WC gives rhombohedral Cr₂Se₃ in R3̄, No. 148 (biaxially strained by +2.4% in the (0001) plane, cell otherwise fixed) a largest spin moment on one atom of 3.356 μB. In experiments on unstrained Cr2Se3 (R-3), the ordered moment is 2.6 μB (for Cr, 6.5 K, quoted from the magnetic structure study of Adachi et al.).
PBEsol predicts that In3NP2 in Pm (-2.4% biaxial strain in the (001) plane) has an energy relative to the unstrained cell of 13.01 meV/atom and a mean in-plane stress, positive in tension of -4.029 GPa.